Simulation summary

| formula | space group | system | lab value | method | remark | cell volume per atom [A^3/atom] |
|---|---|---|---|---|---|---|
| Rb₂SiSb₂ | Ibam | - | - | r2SCAN | - | 40 |
| AgRu₅MoW | Amm2 | +0.8% biaxial strain in the (001) plane | - | r2SCAN | - | 15 |
| Ga₃Ni₁₂Ir | P4/mmm | - | - | r2SCAN | - | 11 |
| Rb2GeBr2I2 | I4/mmm | -2% biaxial strain in the (001) plane | - | HSE06 | - | 39 |
| ReMoS₄ | P6̄m2 | at 1.5 GPa | - | r²SCAN+rVV10 | - | 18 |
| Co₃NiSi₈ | Cmmm | - | - | PET-OMAD-S (machine-learned potential) | - | 13 |
| NiPdFe | P6̄m2 | - | - | mBEEF | - | 13 |
| OsS₂Br₁₂ | C2/m | at 1 GPa | - | rVV10 | - | 30 |
| ScBi | Pm-3m | - | - | mBEEF | - | 25 |
| CuGe₄Se₃Te₂ | I4mm | at 3 GPa | - | PET-OMat-S (machine-learned potential) | - | 22 |
| TeI | P1̄ | - | TeI (C2/m): volume = 37.97 Å³/atom (diffraction) | r²SCAN+D3(BJ) | - | 39 |
| C16H12Te2 | P21 | - | - | r²SCAN+D3(BJ)-ATM | - | 12 |
| RuSc₆Te₂ | P6̄2m | -1.5% uniaxial strain along [1-100] | - | r2SCAN | - | 22 |
| Cr₃Sr₂As₂O₂ | I4/mmm | spins ferromagnetic | - | PBEsol | - | 16 |
| PtN₂ | Pa3̄ | +1% uniaxial strain along [001] | - | PET-OMat-S (machine-learned potential) | - | 10 |
| Al₂SrO₄ | Ama2 | - | Al2SrO4 (P21): volume = 13.71 Å³/atom (diffraction) | HSE06 | - | 14 |
| Au₂Nb₃ | I4/mmm | - | volume = 17.34 Å³/atom (diffraction) | PET-MAD-S 1.6 (machine-learned potential) | - | 18 |
| PbAs | C2/m | - | - | r²SCAN+rVV10 | - | 30 |
| Nb₂BaO₆ | Pmma | -1.2% biaxial strain in the (001) plane | unstrained Nb2BaO6 (P21/c): volume = 13.86 Å³/atom (diffraction) | PET-OMat-S (machine-learned potential) | - | 14 |
| Sn₂Zn₂Se₃Te | P4mm | - | - | PET-OMAD-S (machine-learned potential) | - | 23 |
| HfV2C2 | C2/m | C2/m order | - | r2SCAN | - | 12 |
| GeSi₇ | Cm | +0.8% biaxial strain in the (010) plane | - | MACE-MPA-0 (machine-learned potential) | - | 21 |
| BaSrIr2Rh4In8 | P2/m | - | - | PBEsol | - | 22 |
| C8H6F3NO | P-1 | - | volume = 10.30 Å³/atom (150 K, diffraction) | rVV10 | doubtful: two programs disagree under rVV10 | 10 |